Computed values

N2S3O (P212121)
functional: r2SCAN+rVV10
heat of formation: 0.1 eV per atom

Ba2ZnO3 (Immm), no spin
functional: r2SCAN+rVV10
cell volume per atom: 17 A^3/atom
expt.: Ba2ZnO3 (C2/c): volume 17.36 Å³/atom (diffraction)

GaSeCl (Pnnm)
functional: HSE06+D3
net spin moment: 0.0 μ_B/atom

Ba2BiIrO6 (R-3)
functional: r²SCAN
bulk modulus B: 137 GPa

Y5Ru (C2/m)
functional: r²SCAN
vF (rms): 2.16 10⁵ m/s
ωp,a: 1.59 eV
ωp,b: 2.23 eV
ħω_p,c: 1.68 eV

Ag2GaAlTe4 (I-4), (110) surface
functional: r²SCAN
remark: perhaps lowered by a distortion
E_surf: 0.5 J/m2

BaTi2Nb2O6(001) (P4/mmm)
functional: r²SCAN
E_surf: 1.2 J/m2

Aurivillius-phase Bi2W2O9 (Pbcn)
functional: r²SCAN
net spin moment: 0.0 μ_B/atom

Y2PtGe (P21/m)
functional: r²SCAN
average interband ε2 from 800 to 2500 nm: 26.7
mean absorption cross section per unit volume of a small sphere in water at wavelengths from 700 to 1350 nm: 4.8 μm² per μm³
mean absorption cross section per unit volume of a small sphere in water at wavelengths from 400 to 700 nm: 20.1 μm² per μm³

Ga4GeSb2Se (I-42m)
functional: HSE
calculated band gap: 0.7 eV

3R-ZrCl2 (R3m)
functional: r2SCAN's bands fitted to HSE06's (with spin-orbit coupling)
band-gap energy of the bands employed, from HSE06 with spin-orbit coupling (SOC): 1.35 eV

Ni3S2 (R32), bands: r2scan, kelvin: 600
functional: r2SCAN+DMFT on the frontier bands at 600 K, paramagnetic
calculated electronic gap of the paramagnetic phase from dynamical mean-field theory applied to the frontier bands: 0.0 eV
mass enhancement factor from dynamical mean-field theory applied to the frontier bands: 1.3
expt.: Ni3S2 (R32): band gap 0 eV (a metal, no gap)

Sc2NiS (Cmcm)
functional: r²SCAN
crystal density: 4.37 g cm⁻³
E_hull (compound itself excluded from the hull): 24 meV per atom
E_coh: 5.19 eV per atom
DOS at the Fermi level: 0.79 per eV per atom

YMgGa3 (Cmcm)
functional: isotropic Eliashberg theory in r2SCAN
superconducting critical temperature Tc (isotropic Migdal–Eliashberg, r2SCAN, with any spin–orbit coupling correction): 1.0 K

Ca6Al2O (C2/m)
functional: Boltzmann equation in r2SCAN
remark: without scattering by electrons or spins; metallic, and in good metals electrons carry most of the heat; the lattice part leaves out scattering by electrons, so may be too high
κph anisotropy ratio (max/min, 300 K, r2SCAN-BTE): 1.36
300 K lattice thermal conductivity (LTC) in the lowest-κ direction from r2SCAN Boltzmann transport calculations: 1.57 W m⁻¹ K⁻¹
orientationally averaged κ_lat at 300 K from r2SCAN: 1.78 W m⁻¹ K⁻¹

2H-TaS2
functional: optB86b-vdW
net spin moment: 0.0 μ_B/atom

ZnAl4As4S (R3m)
functional: r²SCAN
heat of formation: -0.7 eV per atom

GeS2 (R-3m)
functional: HSE
calculated band gap: 1.4 eV
expt.: GeS2 (amorphous): optical gap 3.07 eV

Pt6AuZn5 (Immm)
functional: r²SCAN
crystal density: 16.12 g cm⁻³
E_hull (compound itself excluded from the hull): 11 meV per atom
E_coh: 4.26 eV per atom
DOS at the Fermi level: 0.24 per eV per atom

Ti2GaN MAX phase(10-11)
functional: r²SCAN
E_surf: 2.0 J/m2

Li4Ca3P4 (Immm)
functional: r²SCAN
bulk modulus B: 54 GPa

AlAsO3 (R-3)
functional: G0W0@r2SCAN
hole complexity factor (G0W0): 1.0
G0W0 hole effective mass along the lightest direction: 0.97 m₀
assured G₀W₀ valence-band complexity factor: 1.0
assured G0W0 hole DOS effective mass: 1.23 m₀

BiTeSe3 (P21/m)
functional: r2SCAN+rVV10
heat of formation: -0.1 eV per atom

Ra4MnTiO8 (Cmmm)
functional: r2SCAN+U
bulk modulus B: 94 GPa

GaGeO3 (P-31m)
functional: r2SCANh
heat of formation: -1.8 eV per atom

YFe2Al10 (Cmcm)
functional: r²SCAN
calculated band gap: 0.0 eV

orthorhombic CaBi2Ta2O9
functional: AMSET without the carriers' screening of phonons (r2SCAN's bands fitted to HSE06's, with spin-orbit coupling)
hole mobility at 600 K (AMSET): 0.0 cm²/(V s)
(S²σ)_max for hole doping (AMSET, T = 600 K): 2.1 μW/(cm K²)
S (AMSET, p = 10¹⁹ cm⁻³, T = 600 K): 581 μV/K
peak p-type ZT at 600 K with an assumed lattice thermal conductivity: 0.12
hole mobility μh at 600 K along the second-highest-mobility axis (AMSET): 0.0 cm²/(V s)
1/τ_POP (holes, pure crystal, 600 K): 624.7 per ps

GeSiTe3 (P-31m), (0001) surface
functional: r2SCAN+D4
electron work function: 5.1 eV

Ca2N (R-3m)
functional: r2SCAN with the coupling to phonons
γ (r2SCAN, with SOC correction if any): 2.05 mJ/(mol K²)

CrMnB2 (Amm2)
functional: GGA-PBEsol
crystal density: 6.58 g cm⁻³
E_hull (compound itself excluded from the hull): 21 meV per atom
DOS at the Fermi level: 0.52 per eV per atom

AgCdAlTe3 (C2221)
functional: r2SCAN+rVV10
calculated band gap: 1.4 eV

NdCrO3 (Pnma)
functional: r2SCAN+U
shear modulus of elasticity: 100 GPa
Young modulus: 255 GPa